When Co2SeI2 (space group I-4m2) is calculated with hybrid DFT (HSE06), the theoretical band gap E_g is 2.35 eV.
We ran r²SCAN+U on rhombohedral Co₃Sb₄O₆F₆ (space group R3, No. 146) and found that its maximum atomic magnetic moment μ_max is 2.63 Bohr magnetons, its saturation magnetic polarisation J_s is 0.00 T and its energy of the lowest non-ferromagnetic order relative to the ferromagnetic state is -31 meV per magnetic atom.
We ran r²SCAN+rVV10 on orthorhombic SnIBr (tin(II) bromide iodide) (space group Pnma, No. 62) and found that its formation energy is -0.65 eV per atom.
When rhombohedral CoSn(BO₃)₂ (space group R3̄, No. 148) is calculated with DFT (PBE), the total magnetic moment per atom is 0.00 μ_B/atom. In experiments on it, the saturation moment per atom is 0.213 μB (powder, in a saturating field, 1.8 K, saturation magnetization in fields up to 14 T).
We ran DFT (r2SCAN) on trigonal Li₂MgS₂ (space group P3̄m1, No. 164) and found that its formation energy is -1.55 eV per atom.
When rhombohedral Ti₃Pt₄ (space group R3̄, No. 148) is calculated with DFT (PBE), the density ρ is 13.71 g/cm^3, the energy relative to competing phases is 56 meV/atom, the atomization energy per atom is 6.31 eV per atom and the electronic density of states at the Fermi level N(E_F) is 0.82 per eV per atom.
When orthorhombic YAlB₄ (space group Pbam, No. 55) is calculated with DFT (r2SCAN), the density ρ is 4.32 g/cm^3, the energy relative to competing phases is 13 meV/atom, the atomization energy per atom is 5.95 eV per atom and the electronic density of states at the Fermi level N(E_F) is 0.12 per eV per atom.
We ran DFT (PBE) on triclinic Sr₂Sc₂B₄O₁₁ (space group P1̄, No. 2) and found that its cell volume per atom is 11.9 Å³ per atom. Experimentally, Sr2Sc2B4O11 (P-1) has a volume of 11.60 Å³/atom (diffraction).